Computed values

## CrWO4 [P-1]
r²SCAN results
D_calc: 7.928 g cm⁻³
average nearest-neighbor distance ⟨dNN⟩: 1.923 angstrom
unit cell dimension a: 4.607 angstrom
b-axis length: 4.966 angstrom
c: 5.500 angstrom
average distance from the Cr site to its 4 nearest neighbors: 1.968 angstrom

## ordered AuGaSe1.5S0.5 [Fmm2]
r²SCAN results
D_calc: 5.164 g cm⁻³
average nearest-neighbor distance ⟨dNN⟩: 2.366 angstrom
unit cell dimension a: 6.112 angstrom
b-axis length: 14.22 angstrom
c: 11.87 angstrom
average distance from the Au site to its 10 nearest neighbors: 3.528 angstrom

## Pb2HfTiO6 [Fm-3m]
r²SCAN results
D_calc: 9.373 g cm⁻³
average nearest-neighbor distance ⟨dNN⟩: 2.150 angstrom
unit cell dimension a: 8.052 angstrom

## MgSiBi2 [P4/mmm]
r²SCAN results
D_calc: 7.739 g cm⁻³
average nearest-neighbor distance ⟨dNN⟩: 3.212 angstrom
unit cell dimension a: 3.901 angstrom
c: 6.632 angstrom
average distance from the Si site to its 10 nearest neighbors: 3.227 angstrom

## Co2Ni3PtSn6 [Pm]
r²SCAN results
D_calc: 9.859 g cm⁻³
average nearest-neighbor distance ⟨dNN⟩: 2.554 angstrom
unit cell dimension a: 6.358 angstrom
b-axis length: 3.647 angstrom
c: 8.735 angstrom
β angle of the conventional unit cell: 92.41 degrees

## Ba2CeSnO6 [Fm-3m]
GGA-PBEsol results
D_calc: 6.727 g cm⁻³
average nearest-neighbor distance ⟨dNN⟩: 2.270 angstrom
unit cell dimension a: 8.534 angstrom
average distance from the Sn site to its 6 nearest neighbors: 2.065 angstrom

## terbium monotelluride (TbTe) [Fm-3m], (110) biaxial strain, ε = -1%
GGA-PBEsol results
D_calc: 8.280 g cm⁻³
average nearest-neighbor distance ⟨dNN⟩: 3.043 angstrom
distance from tellurium to the closest atom in its first coordination shell: 3.043 angstrom
largest Te–ligand distance in the first coordination shell: 3.073 angstrom

## AuPb [P63/mmc]
r²SCAN results
D_calc: 13.16 g cm⁻³
average nearest-neighbor distance ⟨dNN⟩: 2.910 angstrom
unit cell dimension a: 4.562 angstrom
c: 5.659 angstrom
average distance from the Pb site to its 6 nearest neighbors: 2.990 angstrom

## LaScSb [I4/mmm]
GGA-PBEsol results
D_calc: 6.120 g cm⁻³
average nearest-neighbor distance ⟨dNN⟩: 3.111 angstrom
unit cell dimension a: 4.483 angstrom
c: 16.51 angstrom
average distance from the La site to its 13 nearest neighbors: 3.631 angstrom

## ZnAlSbSe [R3m]
GGA-PBEsol results
D_calc: 4.687 g cm⁻³
average nearest-neighbor distance ⟨dNN⟩: 2.508 angstrom
unit cell dimension a: 4.209 angstrom
c: 20.31 angstrom
average distance from the Zn site to its 4 nearest neighbors: 2.564 angstrom

## Mg2LuAu2Ga2 [R-3m]
r²SCAN results
D_calc: 9.324 g cm⁻³
average nearest-neighbor distance ⟨dNN⟩: 2.715 angstrom
unit cell dimension a: 4.447 angstrom
c: 23.62 angstrom
average distance from the Lu site to its 14 nearest neighbors: 3.104 angstrom

## cesium hexachlororhenate (Cs2ReCl6) [Fm-3m]
r²SCAN results
D_calc: 3.985 g cm⁻³
average nearest-neighbor distance ⟨dNN⟩: 2.660 angstrom
unit cell dimension a: 10.35 angstrom
average distance from the Cs site to its 12 nearest neighbors: 3.665 angstrom
experimental value: a = 10.255 Å (diffraction)

## Pt3ZnPbSb [P1]
r²SCAN results
D_calc: 13.74 g cm⁻³
average nearest-neighbor distance ⟨dNN⟩: 2.651 angstrom
unit cell dimension a: 7.177 angstrom
b-axis length: 8.885 angstrom
c: 8.889 angstrom

## Cs2SrTe2 [Ibam]
HSE results
D_calc: 3.693 g cm⁻³
average nearest-neighbor distance ⟨dNN⟩: 3.452 angstrom
unit cell dimension a: 8.932 angstrom
b-axis length: 15.14 angstrom
c: 8.095 angstrom
average distance from the Sr site to its 4 nearest neighbors: 3.210 angstrom

## Li2HgSiS3Se [Cm], Cm atomic arrangement with 50% mixed pairs
HSE results
D_calc: 3.982 g cm⁻³
average nearest-neighbor distance ⟨dNN⟩: 2.272 angstrom
unit cell dimension a: 10.67 angstrom
b-axis length: 8.082 angstrom
c: 8.078 angstrom
β angle of the conventional unit cell: 90.68 degrees

## ordered MnS0.25Se0.75 [Amm2]
r²SCAN results
remark: not the ground state
D_calc: 4.047 g cm⁻³
average nearest-neighbor distance ⟨dNN⟩: 2.505 angstrom
unit cell dimension a: 4.133 angstrom
b-axis length: 8.285 angstrom
c: 11.71 angstrom
average distance from the Mn site to its 4 nearest neighbors: 2.535 angstrom

## ScPt2Au [P4/mmm]
r²SCAN results
D_calc: 16.03 g cm⁻³
average nearest-neighbor distance ⟨dNN⟩: 2.832 angstrom
unit cell dimension a: 4.086 angstrom
c: 3.921 angstrom
average distance from the Au site to its 12 nearest neighbors: 2.851 angstrom

## ScAl6BAs8 [P3m1]
r²SCAN results
D_calc: 3.780 g cm⁻³
average nearest-neighbor distance ⟨dNN⟩: 2.400 angstrom
unit cell dimension a: 3.953 angstrom
c: 26.53 angstrom
mean first-shell distance at the As site: 2.446 angstrom

## Rb2MnI4 [I4/mmm]
GGA-PBEsol results
remark: not the ground state
D_calc: 4.207 g cm⁻³
average nearest-neighbor distance ⟨dNN⟩: 3.068 angstrom
unit cell dimension a: 5.685 angstrom
c: 17.92 angstrom
mean first-shell distance at the I site: 2.845 angstrom

## IrCo2PdSi4 [Pmmm]
r²SCAN results
D_calc: 9.071 g cm⁻³
average nearest-neighbor distance ⟨dNN⟩: 2.503 angstrom
unit cell dimension a: 3.280 angstrom
b-axis length: 3.836 angstrom
c: 7.693 angstrom
average distance from the Pd site to its 14 nearest neighbors: 2.705 angstrom

## TiNb3SSe7 [Pm]
r2SCAN+D3(BJ) results
D_calc: 5.745 g cm⁻³
average nearest-neighbor distance ⟨dNN⟩: 2.558 angstrom
unit cell dimension a: 5.981 angstrom
b-axis length: 3.446 angstrom
c: 12.78 angstrom
β angle of the conventional unit cell: 90.31 degrees

## In3Ga2AsSb4 [Imm2]
r²SCAN results
D_calc: 5.552 g cm⁻³
average nearest-neighbor distance ⟨dNN⟩: 2.707 angstrom
unit cell dimension a: 4.447 angstrom
b-axis length: 4.455 angstrom
c: 31.58 angstrom
average distance from the As site to its 4 nearest neighbors: 2.626 angstrom

## Rh4NiPtAl6 [P4/mmm]
GGA-PBEsol results
D_calc: 8.721 g cm⁻³
average nearest-neighbor distance ⟨dNN⟩: 2.561 angstrom
unit cell dimension a: 2.934 angstrom
c: 18.30 angstrom
average distance from the Ni site to its 8 nearest neighbors: 2.494 angstrom

## TiMo [C2/m]
r²SCAN results
D_calc: 7.488 g cm⁻³
average nearest-neighbor distance ⟨dNN⟩: 2.676 angstrom
unit cell dimension a: 9.547 angstrom
b-axis length: 4.463 angstrom
c: 5.443 angstrom
β angle of the conventional unit cell: 124.4 degrees